Computed values

Ni3Pd in P6_3/mmc, No. 194; r²SCAN; Js 0.64 T; P(EF) -80 %; vs expt.: Ni0.75Pd0.25 (alloy, Fm-3m): saturation moment per atom = 0.59 μB
TiGe2O6 in C2/c, No. 15; r²SCAN; elastic constant C11 165 GPa; elastic constant C12 64.8 GPa; elastic constant C13 61.7 GPa; elastic constant C22 156 GPa; elastic constant C23 59.1 GPa; elastic constant C33 168 GPa
rock-salt LiBr in Fm-3m; r2SCAN shifted to the HSE06 gap; refractive index extrapolated to infinite wavelength 1.82; clamped-ion dielectric permittivity ε(∞) 3.32; refractive index at 589 nm 1.85; Abbe number 38; optical absorption edge at 1 μm⁻¹ (direct transitions only) 6.22 eV; calculated energy difference ΔE (absorption onset minus band gap) 0.01 eV; vs expt.: refractive index = 1.784 (at 589 nm, 298 K), electronic permittivity = 3.16
Al2AmCmO6 in Imm2, No. 44; r²SCAN; absolute local spin moment on Am including SOC 5.29 Bohr magnetons; Cm spin moment magnitude (with SOC) 6.24 Bohr magnetons; total spin moment (SOC included) 0.99 μB per formula unit
Ba7AuSb2O2 in I4/mmm, No. 139; r2SCAN+rVV10; Ba 5d PDOS at EF (states/eV/Ba atom) 0.15; Au 5d PDOS at EF (states/eV/Au atom) 0.013; Sb 5s PDOS at EF (states/eV/Sb atom) 0.001; Sb 5p PDOS at EF (states/eV/Sb atom) 0.016; O 2p PDOS at EF (states/eV/O atom) 0.001
Ba2Zn4AlSi3 in P-4m2, No. 115; r²SCAN; mean Bader effective charge QB of Ba 1.20 e; mean Bader effective charge QB of Zn -0.15 e; mean Bader effective charge QB of Al 0.52 e; mean Bader effective charge QB of Si -0.77 e
Mn3Cr2O8 in C2/m, No. 12; r2SCAN+U; hole effective mass along a direction 11° from [101] 2.5 m0; mh* (∥ b) 2.8 m0; hole effective mass along a direction 22° from [10−1] 6.2 m0
C13H14F3NO3 in P2_1, No. 4; r2SCAN+rVV10; mean Bader effective charge QB of C 0.41 e; mean Bader effective charge QB of H 0.12 e; mean Bader effective charge QB of O -1.23 e; mean Bader effective charge QB of N -1.30 e; mean Bader effective charge QB of F -0.68 e
V4W3Ru2 in P-3m1, No. 164; r²SCAN; avg. Bader vol. (V) 9.7 Å3; avg. Bader vol. (W) 17.4 Å3; avg. Bader vol. (Ru) 17.9 Å3
BaSrCr2O8 in R-3; r²SCAN; elastic constant C15 -5.7 GPa
NiNCl2 in C2/m, No. 12; r2SCAN+U+rVV10; me*[010] 3.0 m0; electron mass parallel to the c-axis 3.3 m0
C14H16ClNO2 in P2_1, No. 4; r2SCAN+rVV10; avg. Bader vol. (C) 8.8 Å3; avg. Bader vol. (H) 6.6 Å3; avg. Bader vol. (O) 16.4 Å3; avg. Bader vol. (N) 10.4 Å3; avg. Bader vol. (Cl) 29.9 Å3
Mg2Pd9Pt in P4/mmm; r²SCAN; shear modulus 52.9 GPa; Young modulus 143 GPa; negative ratio of transverse to axial strain 0.35; ρ_calc 11 g/cm³; bulk modulus of elasticity 163 GPa; Ranganathan–Ostoja-Starzewski anisotropy index 1.1
Hf4Cu2S in C2/m, No. 12; r²SCAN; Vzz at the Cu nucleus -4.27 ×10²¹ V/m²; EFG asymmetry parameter η at the Cu site 0.30; size of the Cu NMR quadrupolar coupling CQ 22.7 MHz; highest nuclear quadrupole resonance frequency of copper 11.5 MHz; Vzz at the S nucleus -1.25 ×10²¹ V/m²; EFG asymmetry parameter η at the S site 0.37
C10H11AuIN3 in P-1; r2SCAN+rVV10; avg. Bader vol. (Au) 29.0 Å3; avg. Bader vol. (C) 10.0 Å3; avg. Bader vol. (N) 12.6 Å3; avg. Bader vol. (H) 6.5 Å3; avg. Bader vol. (I) 46.4 Å3
Bi6ZnO8(SO4)2 in C2, No. 5; r²SCAN; distance to the convex hull 0.0 meV atom⁻¹; E_coh 4.14 eV per atom; ρ_calc 7.54 g/cm³; ΔEf with SOC -1.368 eV per atom
Zr3Co2CuAl3 in P-62m, No. 189; r²SCAN (remark: metallic, and in good metals electrons carry most of the heat); ratio of bulk modulus to shear modulus 1.58; longitudinal sound velocity 6.40 km s⁻¹; transverse elastic wave velocity vt 3.75 km s⁻¹; average sound speed v_avg 4.16 km s⁻¹; Debye temperature θD 491 K; κ_min 1.2 W/(m K)
Ag6AlF8 in P-3m1, No. 164; r²SCAN; volume 15.0 A^3/atom
Hf4C2BiP in P-6m2, No. 187; r²SCAN; Fermi-level density of states 0.41 per eV per atom
CrZn3 in I4/mmm; r²SCAN; Fermi-level density of states 0.32 per eV per atom
Sr4NiGa3 in Pmm2, No. 25; r²SCAN; elastic constant C44 22.0 GPa; elastic constant C55 12.9 GPa; elastic constant C66 21.5 GPa
Ca4Ag3Si in R-3m, No. 166; r²SCAN; bare intraband plasma frequency ħω_p 4.07 eV; smallest principal Drude plasma energy ħω_p 3.98 eV; first (lowest) plasmon energy 11.06 eV; negative of the ratio of the real to the imaginary part of the permittivity at 633 nm 1.1; total solar absorptance of an opaque surface 37 %; daylight transmission at 10 nm thickness 50 %
La3P2S in P-3m1, No. 164; r2SCAN+rVV10; imaginary part of the dielectric constant due to interband transitions at 3 eV 5.5; imaginary part of the dielectric constant due to interband transitions at 5 eV 6.4
SrC8 in Fddd, No. 70; r²SCAN; imaginary part of the dielectric constant due to interband transitions at 3 eV 0.92; imaginary part of the dielectric constant due to interband transitions at 5 eV 3.0
Ti3Cu4 in I4/mmm, No. 139; r²SCAN; 3d orbital population per Ti atom (occupied states) 3.0; band center ε_3d − EF of occupied Ti states -1.63 eV; 3d orbital population per Cu atom (occupied states) 9.7; band center ε_3d − EF of occupied Cu states -3.54 eV
C16H13NO4 in P-1, No. 2; r2SCAN+rVV10 shifted to the HSE06 gap; optical absorption edge at 1 μm⁻¹ (direct transitions only) 2.87 eV; calculated energy difference ΔE (absorption onset minus band gap) 0.07 eV; optical absorption edge at 10 μm⁻¹ (direct transitions only) 3.07 eV; linear absorption coefficient (direct transitions, 589 nm) 0.00 per μm; ideal solar conversion efficiency of a 0.5 micron thick PV cell without phonon-assisted absorption 5.2 %
Hf3InP in Cmcm, No. 63; r²SCAN; L* 74; color coordinate a* 2; color parameter b* 3; C* 3
Cd5OS4 in I-4m2; HSE; calculated Eg (direct) 1.74 eV; calculated band gap with SOC 1.73 eV
La3Rh2Ga9 in Immm, No. 71; r²SCAN; wavelength of the reflectance dip 630 nm; reflectance at the dip minimum 54 %
PdCu5Al6 in Cmmm; r²SCAN; imaginary part of the dielectric constant due to interband transitions at 0.5 eV 75; imaginary part of the dielectric constant due to interband transitions at 0.75 eV 39; imaginary part of the dielectric constant due to interband transitions at 1 eV 38; imaginary part of the dielectric constant due to interband transitions at 1.25 eV 41; imaginary part of the dielectric constant due to interband transitions at 1.5 eV 42; imaginary part of the dielectric constant due to interband transitions at 2 eV 32
TaFeNiIr in Pmmm, No. 47; r²SCAN (remark: metallic, and in good metals electrons carry most of the heat); ratio of bulk modulus to shear modulus 1.97; longitudinal sound velocity 5.23 km s⁻¹; transverse elastic wave velocity vt 2.88 km s⁻¹; average sound speed v_avg 3.21 km s⁻¹; Debye temperature θD 403 K; κ_min 1.1 W/(m K)
Y2Rh4IrB4 in Fmmm; r²SCAN; mean Bader effective charge QB of Y 1.79 e; mean Bader effective charge QB of Rh -0.55 e; mean Bader effective charge QB of Ir -1.00 e; mean Bader effective charge QB of B -0.10 e